Calculated properties

crystal & symmetry & theory & volume [Å³/atom] & experiment \\
\hline
Ag2PbO2 & C2/c & WC & 17.3 & volume = 17.34 Å³/atom (diffraction) \\